Simulation summary

cubic perovskite TiBaO₃ by PBE0 → calculated minimum vertical band gap 4.038 eV [expt.: band gap = 3.41 eV (thermal gap from high-temperature equilibrium conductivity (above 600 C), conductivity minimum vs PO2)]
MoN (I4/mmm) by optB86b-vdW → calculated band gap 0.00 eV [expt.: MoN (hexagonal, ordered, P63mc): band gap = 0 eV (a metal, no gap)]
WTiO₅ (No. 107) by LAK (remark: doubtful) → hole conductivity effective mass (directional harmonic mean) 1.457 m_e
CdCl2 (R-3m), +2% biaxial strain in the (0001) plane, other dimensions held by PBE+D3(BJ) → softest optical mode frequency at q = 0 (negative if unstable) 122.2 cm⁻¹, average high-frequency dielectric constant 3.400, directionally averaged long-wavelength refractive index 1.844, birefringence (n_e − n_o) -0.188 [expt.: unstrained CdCl2 (R-3m): refractive index = 1.714 (at 589 nm, least principal value)]
GeSi₂N₄ (No. 11) by rSCAN → CBM effective mass 0.41 m_e
TaP (No. 109), -4.5% uniaxial strain parallel to [100] by DFT (PBE) → E(ε) − E(0) 28.16 meV atom⁻¹, axial stress under uniaxial loading (tensile positive) -13.12 GPa
MgSiP2 (Pna21) by MACE-MPA-0 (machine-learned potential) → atomic volume 21.2 Å³ per atom [expt.: MgSiP2 (I-42d): volume = 20.65 Å³/atom (diffraction)]
Bi₂CSe (No. 8) by r2SCAN meta-GGA (remark: doubtful: it includes the strain energy of another functional's geometry) → formation energy per atom 0.66 eV/atom
layered perovskite VSr₂O₄, +1.5% (110) biaxial strain by HSE06 hybrid DFT (remark: doubtful: the cells may be in different spin or electronic states, so their differences needn't come from the stated change) → maximum atom-resolved spin moment 0.943 μ_B
Co4GeSi3 (R3), +0.5% uniaxial strain along [0001] by MACE-MPA-0 (machine-learned potential) (remark: without LO-TO splitting) → highest optical phonon frequency at Γ 402 cm⁻¹
nantokite (CuCl), relaxed from R3m by PET-MAD-S 1.6 (machine-learned potential) → formation energy per atom -0.55 eV/atom [expt.: formation enthalpy = -134.7 kJ/mol (zincblende, 298 K)]
Sc₂SeTe₂ (No. 160) by PBE+D3(BJ) (remark: without LO-TO splitting) → highest optical phonon frequency at Γ 263 cm⁻¹
Pt₃Cu₂ (No. 164) by rSCAN → average DOS within approximately ±0.2 eV of the Fermi level 1.169 states/eV per atom
anatase HfO₂, -1% (001) biaxial strain by vdW-DF (remark: doubtful) → hole conductivity effective mass (directional harmonic mean) 1.998 m_e
wurtzite BP (No. 186), +1% (0001) biaxial strain by DFT-LDA → CBM effective mass 0.33 m_e [expt.: unstrained BP (zincblende, F-43m): electron mass = 0.67 m_e (300 K)]
YIr2Si2 (I4/mmm), at 6 GPa by r2SCAN meta-GGA (remark: without LO-TO splitting) → highest optical phonon frequency at Γ 518 cm⁻¹